Computed values

Task: estimate the HSE06 result for MnPd2F6 [P42/mnm].
Answer: volume per atom 14 Å³/atom

Q: What does r²SCANh give for LaCu3Se3 [R-3]?
A: The volume per atom is 21 Å³/atom.

Q: What does HSEsol give for elpasolite cesium sodium lanthanum bromide [Fm-3m]?
A: The volume per atom is 38 Å³/atom.

Task: estimate the r2SCAN result for potassium cyanate [Ima2].
Answer: volume per atom 16 Å³/atom

Q: What does r²SCAN+U give for MnVF5 [C2/m]?
A: The volume per atom is 14 Å³/atom.

Task: estimate the r2SCAN result for thallium(I) orthovanadate [I-42m].
Answer: volume per atom 20 Å³/atom

Q: What does PBE give for SmPdSb [P63mc]?
A: The volume per atom is 24 Å³/atom.

Q: What does PBE give for CeNi11Sb [Imm2]?
A: The volume per atom is 13 Å³/atom.

Task: estimate the r2SCAN result for TlTcO4 [I41/amd].
Answer: volume per atom 20 Å³/atom

Task: estimate the r2SCAN result for Y6Co2In [Immm].
Answer: volume per atom 26 Å³/atom

Task: estimate the r2SCAN result for ScMnCo2 [P3m1].
Answer: volume per atom 14 Å³/atom

Experiment gives SmMgTl (P-62m) a volume of 25.92 Å³/atom (diffraction).
Task: estimate the r2SCAN result for SmMgTl [P-62m].
Answer: volume per atom 26 Å³/atom

Q: What does r²SCAN+rVV10 give for LuCuOTe [P4/nmm]?
A: The volume per atom is 18 Å³/atom.

Task: estimate the HSEsol result for Cs2CuInBr6 [P4/mmm].
Answer: volume per atom 31 Å³/atom

Task: estimate the PBE result for YCuGe [P63mc].
Answer: volume per atom 19 Å³/atom

Task: estimate the r2SCAN result for Li2Ba2BeSi5O14 [P2].
Answer: volume per atom 12 Å³/atom

In experiments on TiNBr (Pmmn), the volume is 18.26 Å³/atom (diffraction).
Q: What does PBE give for titanium nitride bromide [Pmmn]?
A: The volume per atom is 21 Å³/atom.

Task: estimate the r2SCAN result for Sr2CuO2F2 [Cmce].
Answer: volume per atom 14 Å³/atom

Task: estimate the PBEsol result for V7As [Im-3m].
Answer: volume per atom 13 Å³/atom

Task: estimate the r2SCAN result for Na2MnH2O [P21/c].
Answer: volume per atom 12 Å³/atom

Q: What does r2SCAN give for Na4MnOF4 [P4/nmm]?
A: The volume per atom is 12 Å³/atom.

Q: What does r²SCAN+U give for KV3O6 [P-1]?
A: The volume per atom is 14 Å³/atom.

Task: estimate the r2SCAN result for Gd(SeO3)Cl [Pnma].
Answer: volume per atom 19 Å³/atom

Task: estimate the r²SCAN+rVV10 result for CrSeI [P63mc].
Answer: volume per atom 26 Å³/atom

Q: What does r2SCAN give for NaVH4 [P4mm]?
A: The volume per atom is 8 Å³/atom.

Experimentally, TlF (Pma2) has a volume of 21.63 Å³/atom (diffraction).
Q: What does PBE give for thallium fluoride [Cmcm]?
A: The volume per atom is 26 Å³/atom.

In the lab, Li3SbO4 (P2/c) shows a volume of 9.49 Å³/atom (293 K, diffraction).
Task: estimate the r²SCAN+rVV10 result for lithium orthoantimonate [P2/c].
Answer: volume per atom 9 Å³/atom

Task: estimate the r²SCAN+rVV10 result for Si4BiAs5 [P-3m1].
Answer: volume per atom 24 Å³/atom

Task: estimate the r2SCAN result for ScMn9Si6 [Amm2].
Answer: volume per atom 13 Å³/atom

Q: What does r²SCAN+rVV10 give for ZrSnTe [P4/nmm]?
A: The volume per atom is 24 Å³/atom.

Task: estimate the PBE result for barium metatantalate [P63/mcm].
Answer: volume per atom 16 Å³/atom

Task: estimate the PBE result for Li2MnF4 [Pmn21].
Answer: volume per atom 14 Å³/atom